DFT results

Calculations on Ca3Rh4Ge13 (Pm-3n) with r²SCAN yield a formation energy of -0.43 eV/atom.
Calculations on CaY2Se4 (P2/m) with r²SCAN yield a formation energy of -2.22 eV/atom.
Calculations on GdAs (Fm-3m) with r²SCAN yield a formation energy of -1.75 eV/atom. When it is measured, the formation enthalpy is -74.4 kcal/mol (NaCl structure).
With r²SCAN, we obtain for NiSnSb (P21/c) a formation energy of -0.14 eV/atom.
With r2SCAN+U, we obtain for orthorhombic Gd2TiO5 a formation energy of -3.71 eV/atom.
Calculations on Ti4N (Cmmm) with r²SCAN yield a formation energy of -0.84 eV/atom.
With r²SCAN, we obtain for LiAuS (Fddd) a formation energy of -0.83 eV/atom.
With r2SCAN+rVV10, we obtain for K3TeCl (Pnma) a formation energy of -1.60 eV/atom.
Calculations on rock-salt LaS (Fm-3m) with r2SCAN+rVV10 yield a formation energy of -2.47 eV/atom. Experimentally, LaS (Fm-3m) has a formation enthalpy of -455 kJ/mol (298 K, thermochemical tables).
Calculations on HfSe2S (P21/m) with r2SCAN+rVV10 yield a formation energy of -1.27 eV/atom.
With r²SCAN, we obtain for V8Co (R-3) a formation energy of -0.05 eV/atom.
Calculations on chalcopyrite BeSnAs2 with r²SCAN yield a formation energy of -0.25 eV/atom.
With r²SCAN, we obtain for fcc Ag a formation energy of 0.00 eV/atom.
With r²SCAN, we obtain for Co2Sc2O3Se2 (Immm) a formation energy of -2.00 eV/atom.
Calculations on YNiO3 (Pnma) with r²SCAN yield a formation energy of -2.52 eV/atom.
With r²SCAN, we obtain for Hf2ZrC2 (R-3m) a formation energy of -0.87 eV/atom.
With vdW-DF-cx, we obtain for Al2As2Te5 (P-3m1) a formation energy of -0.15 eV/atom.
With r²SCAN, we obtain for tolovkite (IrSbS) a formation energy of -0.59 eV/atom.
With r2SCAN+rVV10, we obtain for defect chalcopyrite ZnGa2Te4 (I-4) a formation energy of -0.45 eV/atom.
With r²SCAN, we obtain for SrRuSi (P4/nmm) a formation energy of -0.65 eV/atom.
Calculations on BaCr2As2 (I4/mmm) with r²SCAN yield a formation energy of -0.74 eV/atom.
With r²SCAN, we obtain for ZnAlON (Pmn21) a formation energy of -1.69 eV/atom.
Calculations on LuGa(BO3)2 (R-3) with r²SCAN yield a formation energy of -2.83 eV/atom.
Calculations on Te2O5 (P21) with r2SCAN+rVV10 yield a formation energy of -1.06 eV/atom.